First-principles data

Sc6GeTe4S in C2/m
functional: r2SCAN+rVV10
average volume per atom: 23.3 Å^3/atom

TaCr3Al2C2 in P3m1
functional: PBEsol
average volume per atom: 11.7 Å^3/atom

La2AsN in P4/mmm, +2.4% uniaxial strain along [110]
functional: PBEsol+D3
average volume per atom: 23.8 Å^3/atom

O1-nickel dioxide
functional: HSE06+D3
average volume per atom: 10.1 Å^3/atom

Co3Ni5 in P4/mmm
functional: PBEsol
average volume per atom: 10.4 Å^3/atom

Cs3AgH4 in Imm2
functional: PET-OMat-S (machine-learned potential)
average volume per atom: 26.6 Å^3/atom

Sc4Pd2AgIn in R-3m
functional: PET-OMat-S (machine-learned potential)
average volume per atom: 19.8 Å^3/atom

Nb3VSe10 in Pm
functional: PBEsol
average volume per atom: 25.5 Å^3/atom

C7H7ClO4 in P-1, +1.5% (010) biaxial strain
functional: HSE06+D3
average volume per atom: 10.5 Å^3/atom
measured: unstrained C7H7ClO4 (P-1): volume 10.36 Å³/atom (120 K, diffraction)

lanthanum yttrium oxide in R-3, +0.75% (11-20) biaxial strain
functional: PET-MAD-S 1.6 (machine-learned potential)
average volume per atom: 16.1 Å^3/atom

scotlandite (lead sulfite)
functional: SevenNet-0 (machine-learned potential)
average volume per atom: 15.5 Å^3/atom
measured: volume 14.77 Å³/atom (diffraction)

Li2SiWO6 in R3
functional: HSE06
average volume per atom: 9.7 Å^3/atom

Ga2Al4N3P3 in Cm, +2% (100) biaxial strain
functional: r2SCAN
average volume per atom: 15.5 Å^3/atom

ordered Cd0.75Mg0.25S0.5Se0.5 in Cmmm, under uniaxial strain of -0.5% in the [010] direction
functional: SOGGA11
average volume per atom: 21.1 Å^3/atom

YNiAl4Ge2 in R-3m
functional: HSE06
average volume per atom: 18.4 Å^3/atom

ordered Cd0.125Hg0.875S0.75Se0.25 in P3m1
functional: Stillinger-Weber (force field)
average volume per atom: 25.8 Å^3/atom

Pd8Al in I4/mmm
functional: GFN1-xTB (tight binding)
average volume per atom: 15.4 Å^3/atom

ordered Sn0.5Si0.5O2 in Cmmm
functional: HSE06
average volume per atom: 9.8 Å^3/atom

yttrium disulfide in C2/m
functional: HSE06
average volume per atom: 22.8 Å^3/atom

Ba2SrI6 in P-62m, under uniaxial strain of -0.8% in the [11-20] direction
functional: PET-OMat-S (machine-learned potential)
average volume per atom: 41.6 Å^3/atom

Ti2W2AgCu5 in P4mm
functional: PBEsol
average volume per atom: 13.9 Å^3/atom

MgBeSnPbP4 in Ama2
functional: PBEsol
average volume per atom: 22.6 Å^3/atom

CaLaNi4Ge4 in P4/mmm
functional: MACE-MPA-0 (machine-learned potential)
average volume per atom: 17.2 Å^3/atom

SrCu2SiTe4 in I222
functional: HSE06
average volume per atom: 29.7 Å^3/atom